Computed values

Calculations on tetragonal intermetallic ZrVW<sub>2</sub> (space group P4/mmm, tetragonal) with HSE12 yield a mean atomic volume of 17 A^3/atom.
With r2SCAN, we obtain for Heusler GaMnCo<sub>2</sub> (+1.5% strain applied along the [111] axis) a mean atomic volume of 12 A^3/atom.
Calculations on tetragonal CaMgSi (calcium magnesium silicide) (space group P4/nmm, tetragonal) with r2SCAN+D3(BJ) yield a mean atomic volume of 23 A^3/atom. As measured, CaMgSi (Pnma) has a volume of 22.93 Å³/atom (296 K, diffraction).
With MS0, we obtain for orthorhombic intermetallic Ba<sub>2</sub>Sr<sub>3</sub>Pd (space group Immm, orthorhombic) (biaxially strained by -0.8% in the (001) plane) a mean atomic volume of 51 A^3/atom.
With PBEsol, we obtain for cubic intermetallic ZrPd<sub>3</sub> (space group Pm-3m, cubic) a mean atomic volume of 16 A^3/atom. As measured, ZrPd3 (P63/mmc) has a volume of 15.74 Å³/atom (diffraction).
Calculations on 1T-PdSe<sub>2</sub> (1 GPa) with r2SCAN+rVV10 yield a mean atomic volume of 20 A^3/atom. Experimentally, PdSe2 (Pbca) at ambient pressure has a volume of 21.20 Å³/atom (diffraction).
With PBEsol, we obtain for BaAg2 (space group P6/mmm) a mean atomic volume of 28 A^3/atom. Measurements on BaAg2 (Imma) find a volume of 27.99 Å³/atom (293 K, diffraction).
Calculations on orthorhombic Sn<sub>2</sub>CdPbTeSe<sub>3</sub> (space group Pmmm, orthorhombic) with HSE06 yield a mean atomic volume of 28 A^3/atom.
Calculations on rhombohedral intermetallic IrCu (space group R-3m, rhombohedral) with HSE06 yield a mean atomic volume of 13 A^3/atom.
Calculations on monoclinic SrOBr (space group C2/m, monoclinic) (6 GPa) with rVV10 yield a mean atomic volume of 20 A^3/atom.
Calculations on tetragonal K<sub>2</sub>RbAgOI<sub>2</sub> (space group I4mm, tetragonal) with HSE06 yield a mean atomic volume of 36 A^3/atom.
With r2SCAN-L, we obtain for Ti3Zn2In (space group P4/mmm) a mean atomic volume of 17 A^3/atom.